{"formula": "Ti3Ta6MoW2", "sg": "Immm, orthorhombic", "xc": "DFT-PBEsol", "B_0 [GPa]": 196}
{"formula": "BaZnO2", "sg": "P3121, trigonal", "xc": "Hartree-Fock", "mean atomic volume [Å3/atom]": 18, "measured": "volume 17.00 Å³/atom (diffraction)"}
{"formula": "Zn3Mg2STe4", "sg": "R3m, rhombohedral", "xc": "r2SCAN+rVV10", "harmonic average of the effective mass of holes over crystal directions [m₀]": 0.344}
{"formula": "AgP2", "sg": "P21/c, monoclinic", "case": "-1% biaxial strain parallel to (100)", "xc": "DFT-HSE06", "calculated bandgap [eV]": 1.1}
{"formula": "Ga2TeS", "sg": "P63mc", "case": "at 2 GPa", "xc": "HSE06+D3", "minimum optical phonon frequency ω_min at the Γ point (imaginary modes negative) [cm-1]": 17.62}
{"formula": "LiCu2Rh3S6", "sg": "R-3, rhombohedral", "xc": "DFT-HSE06", "density [g/cm^3]": 5.756, "⟨d_NN⟩ [Å]": 2.434, "a-axis lattice constant [Å]": 6.135, "lattice parameter c [Å]": 16.86, "Li–neighbour distance averaged over the 8 closest atoms [Å]": 2.644, "Cu–neighbour distance averaged over the 8 closest atoms [Å]": 2.639}
{"formula": "wurtzite BP", "case": "-2% biaxial strain parallel to (0001)", "xc": "PET-OMAD-S (machine-learned potential)", "strain energy per atom [meV atom⁻¹]": 12.74, "mean biaxial stress (tension positive) [GPa]": -9.060}
{"formula": "CsNaCdS2", "sg": "I-4m2, tetragonal", "xc": "DFT-r2SCAN", "harmonic average of the effective mass of holes over crystal directions [m₀]": 0.937}
{"formula": "CdHgZn2S4", "sg": "R3m", "xc": "r2SCAN+rVV10", "ΔH_f [eV atom⁻¹]": -0.8}
{"formula": "P2SSe2", "sg": "C2/m, monoclinic", "xc": "DFT (LDA)", "remark": "doubtful: it relaxed to a cell whose proportions differ from the given one's by over 8%; without LO-TO splitting", "highest-frequency Γ mode without LO–TO splitting [cm-1]": 411}
{"formula": "CaSnSeO6", "sg": "P312, trigonal", "xc": "AM05", "average high-frequency dielectric constant": 3.632, "long-wavelength index of refraction (isotropic average)": 1.906, "signed birefringence (n_ε − n_ω)": -0.195}
{"formula": "TaTiW8", "sg": "P-1", "xc": "DFT-PBEsol", "remark": "without LO-TO splitting", "highest-frequency Γ mode without LO–TO splitting [cm-1]": 312}
{"formula": "TaNbMo8", "sg": "Cmmm, orthorhombic", "case": "(001) in-plane biaxial strain of +2%, no out-of-plane cell relaxation", "xc": "DFT-r2SCAN", "minimum optical phonon frequency ω_min at the Γ point (imaginary modes negative) [cm-1]": 102.3}
{"formula": "CdZn3Se3Te", "sg": "Pmm2, orthorhombic", "case": "ε_[010] = -1.2%, uniaxial", "xc": "DFT-PBEsol", "calculated E_g^dir [eV]": 0.697}
{"formula": "H4NI", "sg": "P4/nmm", "xc": "PBEsol+D3(BJ)", "calculated bandgap [eV]": 3.8}
{"formula": "GaN", "case": "ε_[1-100] = +1.2%, uniaxial", "xc": "PET-MAD-S 1.6 (machine-learned potential)", "average lattice thermal conductivity at 300 K [W m⁻¹ K⁻¹]": 206.4, "κ_L perpendicular to c at 300 K [W m⁻¹ K⁻¹]": 207.6, "κ_L along the c axis at 300 K [W m⁻¹ K⁻¹]": 204.0, "lattice thermal conductivity (κ_xx + κ_yy + κ_zz)/3 at 300 K with one isotope per element [W m⁻¹ K⁻¹]": 279.6, "measured": "GaN (P63mc): thermal conductivity 2 W/(cm K) (single crystal, 1e+18 carriers per cm³, in the basal plane, 298 K, n-type, laser flash), thermal conductivity 2 W/(cm K) (single crystal, 1e+18 carriers per cm³, along c, 298 K, n-type, laser flash); unstrained GaN (hexagonal, P63mc): thermal conductivity 210 W/(m K)"}
{"formula": "zinc-blende CdTe", "sg": "F-43m", "case": "-1% biaxial strain in the (111) plane", "xc": "LC-ωPBE", "calculated bandgap [eV]": 6.0, "measured": "unstrained CdTe (F-43m): band gap 1.44 eV (298 K)"}
{"formula": "Cu4Zn2Si2SeS7", "sg": "Pm, monoclinic", "xc": "PET-OMAD-S (machine-learned potential)", "G_Hill [GPa]": 34.97, "VRH Young's modulus [GPa]": 92.22, "maximum zone-centre phonon frequency ω_max of the modelled cell [cm-1]": 499.7, "formation energy referenced to the Pmn21 phases of Cu2ZnSiS4 and Cu2ZnSiSe4 [meV atom⁻¹]": 4.958, "Poisson's ratio from the Hill-averaged bulk and shear moduli": 0.319, "aggregate compressional wave velocity V_P [km/s]": 5.519}
{"formula": "chalcopyrite MgSnAs2", "sg": "I-42d, tetragonal", "xc": "DFT-PBEsol", "B_0 [GPa]": 51}
{"formula": "Sc2Co2MnCuGe4", "sg": "C222", "xc": "MACE-MPA-0 (machine-learned potential)", "remark": "without LO-TO splitting", "highest-frequency Γ mode without LO–TO splitting [cm-1]": 292}
{"formula": "Be2SeTe", "sg": "I-42d, tetragonal", "case": "(100) in-plane biaxial strain of +2.25%, no out-of-plane cell relaxation", "xc": "DFT-PBEsol", "minimum optical phonon frequency ω_min at the Γ point (imaginary modes negative) [cm-1]": 109.4, "average high-frequency dielectric constant": 6.885, "long-wavelength index of refraction (isotropic average)": 2.624}
{"formula": "YTiO", "sg": "P4/nmm, tetragonal", "xc": "MACE-MPA-0 (machine-learned potential)", "minimum optical phonon frequency ω_min at the Γ point (imaginary modes negative) [cm-1]": 115.5}
{"formula": "Cd2Be2S3Se", "sg": "Amm2, orthorhombic", "case": "under 10 GPa", "xc": "DFT-PBEsol", "remark": "without LO-TO splitting", "highest-frequency Γ mode without LO–TO splitting [cm-1]": 615}
{"formula": "TiSn3C4", "sg": "P3m1, trigonal", "xc": "DFT-r2SCAN", "density [g/cm^3]": 6.119, "⟨d_NN⟩ [Å]": 2.125, "a-axis lattice constant [Å]": 3.525, "lattice parameter c [Å]": 11.40, "average distance from the Sn site to its 4 nearest neighbors [Å]": 2.174}
{"formula": "VRuNi", "sg": "P-6m2, hexagonal", "xc": "PET-OMat-S (machine-learned potential)", "remark": "without LO-TO splitting", "highest-frequency Γ mode without LO–TO splitting [cm-1]": 283}
{"formula": "In3Al2AsSb4", "sg": "R3m, rhombohedral", "case": "-1% biaxial strain parallel to (10-10)", "xc": "DFT-r2SCAN", "remark": "without LO-TO splitting", "highest-frequency Γ mode without LO–TO splitting [cm-1]": 357}
{"formula": "Ba2AlAsO6", "sg": "Fm-3m, cubic", "xc": "LDA (VWN)", "remark": "doubtful", "harmonic average of the effective mass of holes over crystal directions [m₀]": 1.010}
{"formula": "MgNb2O5", "sg": "Cmcm, orthorhombic", "xc": "SevenNet-l3i5 (machine-learned potential)", "ΔH_f [eV atom⁻¹]": -2.4}
{"formula": "Sn2GeS2Se4", "sg": "P3m1, trigonal", "xc": "DFT (LDA)", "remark": "doubtful: it includes the strain energy of another functional's geometry", "ΔH_f [eV atom⁻¹]": -0.3}
{"formula": "Rb2LiAgThO4", "sg": "Cm, monoclinic", "xc": "DFT-r2SCAN", "maximum zone-centre phonon frequency ω_max of the modelled cell [cm-1]": 610.7}
{"formula": "CsHO", "sg": "Cmc21", "case": "+1.5% biaxial strain in the (001) plane", "xc": "DFT (LDA)", "remark": "without LO-TO splitting", "highest-frequency Γ mode without LO–TO splitting [cm-1]": 2893}
{"formula": "Cd2Fe3Si", "sg": "R-3m, rhombohedral", "case": "+2.4% biaxial strain parallel to (0001)", "xc": "SevenNet-0 (machine-learned potential)", "minimum optical phonon frequency ω_min at the Γ point (imaginary modes negative) [cm-1]": 77.93}